Simulation summary

| compound | space group | measured | functional | high-frequency dielectric constant ε∞ (r2SCAN) |
|---|---|---|---|---|
| LuSc(BO3)2 | R-3 | - | DFT-r2SCAN | 3.44 |
| M-type LuTaO4 | C2/c | LuTaO4 (M'-type fergusonite, P2/a, P2/c): electronic permittivity 4.18 (ceramic, 300 K, infrared reflectivity fit) | DFT-r2SCAN | 4.40 |
| ordered ZrSe1.5S1.5 | Pm | - | DFT-r2SCAN | 8.56 |
| Y2HfO5 | Pnma | - | DFT-r2SCAN | 4.56 |
| Cd(H2PO2)2 | C2/c | - | DFT-r2SCAN | 2.73 |
| Zn2SiO4 phase II | - | - | DFT-r2SCAN | 3.22 |
| LiSiB | P63mc | - | DFT-r2SCAN | 12.21 |
| CuSbS3 | R-3 | - | DFT-r2SCAN | 11.65 |
| BiZnO2Cl | P21/m | - | DFT-r2SCAN | 4.29 |
| Sr2Ca2P2O | I4/mmm | - | DFT-r2SCAN | 6.38 |
| MgInBr3 | Pnma | - | DFT-r2SCAN | 4.53 |
| CuCd2InS4 | I-42m | - | DFT-r2SCAN | 7.13 |
| 4H-ZnS | - | ZnS (phase not stated): electronic permittivity 5.13 | DFT-r2SCAN | 5.41 |
| Ba2Zr7O16 | R-3 | - | DFT-r2SCAN | 4.60 |
| Tl2BaO2 | R-3m | - | DFT-r2SCAN | 6.29 |
| Mg5(AsO4)3F | P63/m | - | DFT-r2SCAN | 2.87 |
| La2SiN3 | C2/m | - | DFT-r2SCAN | 7.94 |
| Li3Zn2SbO6 | C2/m | - | DFT-r2SCAN | 3.58 |
| Ga2SbSe4 | P4/nnc | - | DFT-r2SCAN | 8.40 |
| Tl2Cu2ZrS4 | C2/m | - | DFT-r2SCAN | 11.20 |
| Cd(OH)Cl | P-3m1 | - | DFT-r2SCAN | 3.31 |
| BeP2 | C2/c | - | DFT-r2SCAN | 9.05 |
| Ca2SnO4 | Pbam | - | DFT-r2SCAN | 3.66 |
| Sc3AlO6 | R-3 | - | DFT-r2SCAN | 4.01 |